Calculated properties

DFT-r2SCAN predicts that Ta2N (P-31m) has a DOS near EF (about ±0.2 eV) of 0.314 states/eV per atom.

optB88-vdW predicts that PdAgSi2 (Cmcm) has a formation energy per atom of 0.05 eV per atom.

SCAN gives CuGd2O4 (I4/mmm) a total magnetic moment per atom of 2.02 μB/atom.

revPBE predicts that Hf3Ti3C4 (P3m1) (remark: doubtful) has a DOS near EF (about ±0.2 eV) of 0.293 states/eV per atom.

PBE+U gives AlRu2Eu2 (Cmce) a volume of 22.9 Å^3/atom.

DFT (LDA) predicts that Sn2S3Se (Cm) (P = 3 GPa) (remark: doubtful) has an effective mass of electrons of 0.28 m_0.

DFT-PBE gives Al8P2As3Sb3 (P3m1) (uniaxial strain ε = -2.4% along [0001]) an E(ε) − E(0) of 5.567 meV/atom and a longitudinal stress in uniaxial tension (+) or compression (−) of -2.904 GPa.

Experimentally, unstrained Ga2CdSe4 (defect chalcopyrite, I-4) has a = 5.743, c = 10.73 Å (298 K) and a density of 5.32 g/cm³. DFT-r2SCAN gives defect chalcopyrite Ga2CdSe4 ((001) plane strained biaxially by -1%) an a of 5.755 Å, a lattice parameter c of 10.94 Å, a theoretical density of 5.205 g cm⁻³, an average nearest-neighbour interatomic distance of 2.453 Å, a distance from cadmium to the closest atom in its first coordination shell of 2.650 Å and a maximum first-shell bond length around cadmium of 2.650 Å.

In the lab, NbN (P63/mmc) shows a = 2.968, c = 5.548 Å (hexagonal). In the lab, NbN (cubic, Fm-3m) shows a density of 8.47 g/cm³ (298 K). DFT-PBEsol predicts that δ′-NbN (P6_3/mmc) (initially P63/mmc) has a theoretical density of 8.516 g cm⁻³, an average nearest-neighbour interatomic distance of 2.193 Å, an a of 2.958 Å, a lattice parameter c of 5.504 Å and a minimum distance from Nb to any other atom of 2.193 Å.

MACE-MPA-0+D3(BJ) (machine-learned potential) predicts that Mo2V2O11 (R-3m) (uniaxial strain ε = -1.5% along [0001]) has a volume of 15.1 Å^3/atom.

PET-OMAD-S (machine-learned potential) predicts that Ge5Si (Imm2) (+0.75% biaxial strain in the (001) plane) has a lowest Γ-point phonon frequency excluding acoustic modes (imaginary reported as negative) of 78.21 cm-1.

DFT-PBEsol gives pyrite-type CuS2 a DOS near EF (about ±0.4 eV) of 0.505 states/eV per atom.

optB88-vdW gives ScInAsCl (R3m) a calculated lowest direct band-gap energy E_dir of 1.590 eV.

DFT (LDA) predicts that Pb2SrBaO6 (Pmma) (Pmma site ordering, fraction of unlike pairs = 67%) has a ΔE relative to the Imm2 configuration of 4.581 meV/atom.

WC predicts that Al2O3 (R-3) (remark: doubtful: it includes the strain energy of another functional's geometry) has a structural energy difference relative to the C2/m form of 40.17 meV/atom.

In the lab, unstrained FeBiO3 (R3c) shows a volume of 12.48 Å³/atom (diffraction). DFT (LDA) gives FeBiO3 (R3c) ((10-10) plane strained biaxially by -1%) a volume of 10.8 Å^3/atom.